TaMoN [P4/nmm] / TPSS / ΔH_f: -0.8 eV atom⁻¹
ordered In0.75Ga0.25As [P-4m2] / LDA / ΔH_f: -0.2 eV atom⁻¹
LaTi2Zn [P4mm] / r²SCAN / ΔH_f: 0.0 eV atom⁻¹
SrHg2In2 [I4/mmm] / RPA@r²SCAN / ΔH_f: -0.4 eV atom⁻¹
Ti2ZrRh [P4/mmm] / HSE06 / ΔH_f: -0.5 eV atom⁻¹
Au2O3 [Fdd2] / r²SCAN+D4 (remark: doubtful: it includes the strain energy of another functional's geometry) / ΔH_f: -0.2 eV atom⁻¹; vs measured: formation enthalpy -13 kJ/mol (powder, differential scanning calorimetry of thermal decomposition)
Sn2GeSi5 [P3m1] / HSE06 / ΔH_f: 0.2 eV atom⁻¹
ZrTi3Si2Ge2 [Pm] / rMS-RPBEl (remark: doubtful: it includes the strain energy of another functional's geometry) / ΔH_f: -0.7 eV atom⁻¹
LiVOsSn [F-43m] / PET-MAD-S 1.6 (machine-learned potential) / ΔH_f: -0.1 eV atom⁻¹
LaInS2 [Amm2] / GGA-PBEsol / ΔH_f: -1.5 eV atom⁻¹
Ta3PtN [Pm-3m] / GGA-PBEsol / ΔH_f: -0.8 eV atom⁻¹
Sr2NBr [R3m] / r²SCAN / ΔH_f: -1.6 eV atom⁻¹
HfW2VC4 [P4/mmm] / r²SCAN+SOC / ΔH_f: -0.3 eV atom⁻¹
MgSnSe2 [P-3m1] / GGA-PBEsol / ΔH_f: -0.8 eV atom⁻¹
ZnAlBSe4 [I-4] / SevenNet-0 (machine-learned potential) / ΔH_f: -0.5 eV atom⁻¹
CsAuZnSe2 [Cmme] / r²SCAN+D4 (remark: doubtful: it includes the strain energy of another functional's geometry) / ΔH_f: -0.9 eV atom⁻¹
MoIr [Cmmm] / GGA-PBEsol / ΔH_f: -0.2 eV atom⁻¹
TiV3C4 [Pmm2] / r²SCAN+rVV10 (remark: doubtful: it includes the strain energy of another functional's geometry) / ΔH_f: -0.1 eV atom⁻¹
Ni4AlAs3 [P-6m2] / SCAN+rVV10 (remark: doubtful: it includes the strain energy of another functional's geometry) / ΔH_f: -0.4 eV atom⁻¹
Ca4SiGe [R-3m] / PET-OMAD-S (machine-learned potential) / ΔH_f: -0.5 eV atom⁻¹
Ba2SrPbS4 [P2/m] / vdW-DF3-opt1 / ΔH_f: -1.9 eV atom⁻¹
SrLaAgCu [F-43m] / PET-OMat-S (machine-learned potential) / ΔH_f: -0.1 eV atom⁻¹
GaPbO3 [P-31m] / MACE-MPA-0 (machine-learned potential) / ΔH_f: -1.4 eV atom⁻¹
Ag2SnGeCl6 [R3] / r²SCAN / ΔH_f: -0.9 eV atom⁻¹